K2Re3C2N2Se5 (P21/c): calculated and measured properties

Volume
- calculated, r2SCAN: 24 Å³/atom
- lab: 23.56 Å³/atom (293 K, diffraction)